When SrSnO3 (space group Imma) (at 7.5 GPa) is calculated with DFT-PBE, the average volume per atom is 13.1 Å3/atom. In experiments on SrSnO3 (Pnma) at ambient pressure, the volume is 13.13 Å³/atom (diffraction).

We ran B3LYP on Cd4S3Se (space group P3m1) and found that its theoretical band gap is 1.99 eV.

We ran HSE06@PBE on MgIn₂GeO₆ (space group R3, No. 146) (lattice parameters set to CdIn₂GeO₆ values) and found that its theoretical band gap is 3.05 eV.

When WTeO₆ (space group P4/mmm, No. 123) is calculated with WC (remark: doubtful), the density of states N(E) averaged over approximately EF ± 0.2 eV is 0.134 states/eV per atom.

We ran BKS (force field) on SiO₂ (space group I4₁/amd, No. 141) (under uniaxial strain of -0.8% in the [100] direction) and found that its average volume per atom is 8.2 Å3/atom. Measurements on unstrained SiO2 (P3221) find a volume of 12.56 Å³/atom (298 K, diffraction).

We ran DFT-PBEsol on Ca₂Mn₃O₈ (space group C2/m, No. 12) and found that its largest local spin magnetic moment μ_spin is 2.424 μB. Experimentally, it has an ordered moment of 2.5 μB (for Mn, 4 K, neutron powder diffraction).

We ran DFT-PBEsol on TiV (space group Cmmm, No. 65) and found that its average volume per atom is 14.7 Å3/atom.

We ran DFT-PBE on Ge3Si2 (space group R3m) and found that its ΔEf is 0.02 eV atom⁻¹.

When Nb₃Co₃Ge₂Si (space group P-62m, No. 189) is calculated with DFT-PBEsol, the average volume per atom is 13.6 Å3/atom.

When La2FeMnO6 (space group Fm-3m) is calculated with DFT (LDA) (remark: without LO-TO splitting), the highest-frequency Γ mode without LO–TO splitting is 660 1/cm.

When TlSnF₃ (space group Pm-3m, No. 221) (at 3 GPa) is calculated with DFT-PBE, the average volume per atom is 19.7 Å3/atom.

We ran GFN1-xTB (tight binding) on W₃MoS₂Se₆ (space group P3m1, No. 156) (under biaxial strain of -0.8% in the (0001) plane) and found that its hole eff. mass (directional harmonic avg.) is 1.053 m_0, its elastic strain energy is 1.474 meV per atom and its ⟨σ∥⟩ (tension positive) is -1.623 GPa.

We ran DFT-PBEsol on TaNb2N3 (space group P-6m2) and found that its ΔEf is -1.37 eV atom⁻¹.

When HfTi₃O₈ (space group Pmmm, No. 47) is calculated with LAK, the hole eff. mass (directional harmonic avg.) is 2.175 m_0.

When TaNbC₂ (space group P-6m2, No. 187) is calculated with MACE-MPA-0 (machine-learned potential), the lowest optical phonon frequency at Γ (imaginary shown as negative) is 135.6 1/cm.

We ran DFT-PBE on In2Ga4ScAlSe12 (space group P1) (-1.5% biaxial strain in the (010) plane) (remark: doubtful: it includes the strain energy of another functional's geometry) and found that its elastic strain energy is 5.609 meV per atom.

We ran rev-vdW-DF2 on Si₂Ge₂SSe₇ (space group Cm, No. 8) and found that its ΔEf is -0.25 eV atom⁻¹.

We ran DFT-PBE on WMoO6 (space group P4mm) and found that its lowest optical phonon frequency at Γ (imaginary shown as negative) is -724.3 1/cm.

We ran DFT-PBE on cubic LaAlO3 (space group Pm-3m) (-2% biaxial strain in the (111) plane) and found that its average volume per atom is 10.8 Å3/atom. Experimentally, unstrained LaAlO3 (Pm-3m) has a volume of 11.11 Å³/atom (diffraction).

When Sn₂GeSiO₈ (space group Pmmm, No. 47) (under uniaxial strain of +1.6% in the [100] direction) is calculated with DFT-PBE, the unit cell dimension a is 3.081 Å, the unit-cell edge length b is 6.506 Å, the lattice parameter c is 6.515 Å, the ρ is 5.928 g cm⁻³, the avg. NN distance rNN is 1.936 Å and the shortest Si nearest-neighbour distance is 1.913 Å.

When Hf₂ZrWSi₄ (space group Pmmm, No. 47) (at 12 GPa) is calculated with DFT (r2SCAN), the unit cell dimension a is 3.688 Å, the unit-cell edge length b is 4.515 Å, the lattice parameter c is 7.452 Å, the ρ is 9.960 g cm⁻³, the avg. NN distance rNN is 2.612 Å and the mean bond length between the W site and its 12 nearest neighbours is 2.808 Å.

We ran DFT-PBE on CoAg (space group P-6m2, No. 187) (under uniaxial strain of -2% in the [11-20] direction) and found that its unit cell dimension a is 2.715 Å, its lattice parameter c is 4.614 Å, its ρ is 9.546 g cm⁻³, its avg. NN distance rNN is 2.655 Å, its shortest Co nearest-neighbour distance is 2.655 Å and its maximum first-shell bond length around cobalt is 2.787 Å.

We ran SevenNet-0 (machine-learned potential) on MnP-type PdGe and found that its average volume per atom is 16.6 Å3/atom. As measured, it has a volume of 15.75 Å³/atom (diffraction).

We ran EAM (force field) on tetrataenite (NiFe) (under biaxial strain of -1% in the (001) plane) (remark: without LO-TO splitting) and found that its highest-frequency Γ mode without LO–TO splitting is 297 1/cm.